Ir2Cu3Al3 (C2/m, No. 12) by DFT-PBEsol => cell volume per atom 13.0 Å^3/atom
HfTaNbC3 (I4mm, No. 107) by DFT (LDA) => cell volume per atom 11.1 Å^3/atom
NaH4N3C3O4 (P-1, No. 2) by PBE+D3(BJ) => cell volume per atom 9.9 Å^3/atom; vs experimental value: volume 9.97 Å³/atom (296 K, diffraction)
TiCo2Al (P4/mmm, No. 123) by DFT-PBE => cell volume per atom 12.5 Å^3/atom
WMoO6 (P4cc, No. 103), at 2.5 GPa by SevenNet-0 (machine-learned potential) => cell volume per atom 13.7 Å^3/atom
nickel(II) sulfide (Cmc21, No. 36) by PET-OMat-S (machine-learned potential) => cell volume per atom 15.8 Å^3/atom; vs experimental value: NiS (R3m): volume 14.02 Å³/atom (diffraction)
cubic zirconium carbide, at 5 GPa by DFT-PBE => cell volume per atom 12.7 Å^3/atom; vs experimental value: ZrC (Fm-3m) at ambient pressure: volume 12.98 Å³/atom (298 K, diffraction)
CoCuAl6 (P-6m2, No. 187), at 2.5 GPa by DFT-PBEsol => cell volume per atom 14.1 Å^3/atom
HgPb2 (I4/mcm, No. 140) by SevenNet-l3i5 (machine-learned potential) => cell volume per atom 30.2 Å^3/atom
MgZnO2 (Cm, No. 8), -0.75% axial strain in the [100] direction by DFT (LDA) => cell volume per atom 11.6 Å^3/atom
Ga5NP2As2 (R3m) by GFN1-xTB (tight binding) => cell volume per atom 21.2 Å^3/atom
MnFe4Ni11 (Cm, No. 8), +2.4% equibiaxial strain in (010) by MACE-MPA-0 (machine-learned potential) => cell volume per atom 11.5 Å^3/atom
NbVC (P3m1, No. 156) by DFT (LDA) => cell volume per atom 12.0 Å^3/atom
MoSSe (P-6m2, No. 187), at 1 GPa by DFT (LDA) => cell volume per atom 17.9 Å^3/atom
NaLiSb2Se4 (Pmm2, No. 25), -1% axial strain in the [001] direction by PET-OMAD-S (machine-learned potential) => cell volume per atom 23.9 Å^3/atom
In2Al2P3As (Pmm2) by GFN1-xTB (tight binding) => cell volume per atom 23.7 Å^3/atom
GST124 (I-4m2, No. 119) by DFT-PBE => cell volume per atom 32.2 Å^3/atom
NdPd2Si2 (I4/mmm, No. 139), +0.8% equibiaxial strain in (001) by SevenNet-0 (machine-learned potential) => cell volume per atom 18.1 Å^3/atom
Au4NF (P-43m), at 5 GPa by PET-MAD-S 1.6 (machine-learned potential) => cell volume per atom 17.7 Å^3/atom
LiTl2InF6 (Fm-3m, No. 225), +1% axial strain in the [001] direction by vdW-DF2 => cell volume per atom 16.3 Å^3/atom
germanium telluride (F-43m, No. 216) by PET-OMAD-S (machine-learned potential) => cell volume per atom 36.1 Å^3/atom; vs experimental value: GeTe (Fm-3m): volume 27.27 Å³/atom (diffraction)
AlInGa2O6 (Cm, No. 8) by DFT-PBE => cell volume per atom 11.5 Å^3/atom
ZrTaNbN3 (Amm2, No. 38), +1.5% axial strain in the [100] direction by DFT-PBEsol => cell volume per atom 10.9 Å^3/atom
Si2GeC (P-4m2, No. 115), +1.6% axial strain in the [110] direction by DFT-PBE => cell volume per atom 15.5 Å^3/atom
PbSn4S5 (I4/mmm, No. 139), -0.8% equibiaxial strain in (001) by DFT-PBEsol => cell volume per atom 23.7 Å^3/atom
Pb3ZrTi2O9 (P4mm, No. 99) by DFT-PBE => cell volume per atom 14.4 Å^3/atom
CsTeSeO6 (Imma, No. 74) by DFT-PBE => cell volume per atom 14.8 Å^3/atom
Pb2Zn3S4Se (R3m, No. 160) by DFT-PBEsol => cell volume per atom 24.8 Å^3/atom
Ba-122 (Ba122) by DFT-PBE (remark: doubtful) => cell volume per atom 20.0 Å^3/atom; vs experimental value: volume 20.43 Å³/atom (293 K, diffraction)
La2ScAlO6 (P4/mmm, No. 123) by MACE-MPA-0 (machine-learned potential) => cell volume per atom 12.3 Å^3/atom
Cd2MgSSe2 (I-4m2) by SevenNet-l3i5 (machine-learned potential) => cell volume per atom 27.7 Å^3/atom
ε-Ag3Sn (Pmmn), -1.5% biaxial strain in the (001) plane by DFT-PBE => cell volume per atom 19.3 Å^3/atom; vs experimental value: unstrained Ag3Sn (Pmmn): volume 18.49 Å³/atom (diffraction)